Computed values

beta-sodium borohydride (P4_2/nmc); r2SCAN+rVV10; density 1.20 g/cm³; energy above competing phases -85 meV/atom; cohesive energy 3.19 eV/atom [experiment: NaBH4 (cubic, Fm-3m): density 1.074 g/cm³ (293 K)]
NaCoGeO4 (P2/m); r2SCAN; bulk modulus 103 GPa
LiNiBi (F-43m); r2SCAN; formation energy -0.16 eV per atom
CsMnO(TeO3) (C2/m); r2SCAN+U; net magnetic moment 0.00 μB per atom
Ca4Fe2Al2O11 (C2); r2SCAN; volume 11.1 Å³ per atom
LuVO3 (Cc); r2SCAN; volume 11.4 Å³ per atom
BaMnPb (P4/nmm); r2SCAN; formation energy -0.45 eV per atom
Li2MgO2 (Fdd2); r2SCANh; calculated band gap 5.63 eV
Zr2TiRu3Sb3 (I-4m2); r2SCAN; calculated band gap 0.00 eV
IrCl2F4 (P-1); r2SCAN; largest atomic moment 1.07 μB; magnetisation 0.00 T; lead of parallel spins over the best other order -38 meV per magnetic atom
Ca4PtO6 (R-3c); r2SCAN; volume 12.8 Å³ per atom [experiment: volume 12.87 Å³/atom (296 K, diffraction)]
Ti2CrSi6 (P222_1), ISPIN = 1; r2SCAN; density 4.44 g/cm³; cohesive energy 4.93 eV/atom; states at Fermi level 0.361 per eV per atom
TiMo2C3 (P-3m1); r2SCAN; formation energy -0.29 eV per atom
L21 Co2MnAl; PBE; volume 11.6 Å³ per atom
Co2PtCl6 (P-3m1); r2SCAN+U; formation energy -0.79 eV per atom
Y2ZnGe (Cmcm); r2SCAN; calculated band gap 0.00 eV
Ni8Zn3Ga3Sn2 (Pm-3m), ISPIN = 1; r2SCAN; shear modulus 43 GPa; Young's modulus 118 GPa
Ba2BiPaO6 (Fm-3m); r2SCAN; density 7.52 g/cm³; energy above competing phases 64 meV/atom; cohesive energy 5.89 eV/atom
ThFeCo2Ni2 (Cmmm); r2SCAN; volume 14.2 Å³ per atom
Li2TiAg2 (P4/nmm); r2SCAN; formation energy -0.10 eV per atom
PtSeS (P3m1); HSE06; calculated least direct gap 1.57 eV
NaSc2O4H (P-3m1); HSE06; calculated least direct gap 6.35 eV
elpasolite Cs2NaBiF6 (Fm-3m); r2SCAN; density 5.29 g/cm³; energy above competing phases -30 meV/atom; cohesive energy 3.86 eV/atom
HgPtSe3 (P-31c); r2SCAN+rVV10; formation energy -0.31 eV per atom
cesium tin iodide (Pnma); r2SCAN; formation energy -1.06 eV per atom
CsHg2 (Imma); r2SCAN+rVV10; density 8.23 g/cm³; energy above competing phases -31 meV/atom; cohesive energy 1.04 eV/atom; states at Fermi level 0.62 per eV per atom
Cs2GeI4 (Fmm2); r2SCAN+rVV10; net magnetic moment 0.00 μB per atom
MgMnGa (P2_1/m); r2SCAN; volume 17.2 Å³ per atom
NaSiH3 (R3m); PBE; calculated band gap 2.81 eV
U2Mn3FeGe4 (C2); r2SCAN; density 9.12 g/cm³; energy above competing phases 10 meV/atom; cohesive energy 4.44 eV/atom; states at Fermi level 0.53 per eV per atom
KLi3TiO4 (Fmm2); r2SCANh; calculated band gap 5.72 eV
MnFeO3(OH) (Pm); r2SCAN+U; net magnetic moment 0.00 μB per atom